DFT results

rVV10 gives C18H8N4O2 (C2/m) (at 0.5 gigapascals) a volume of 9.3 Å³/atom. When C18H8N4O2 (C2/m) at ambient pressure is measured, the volume is 10.04 Å³/atom (296 K, diffraction).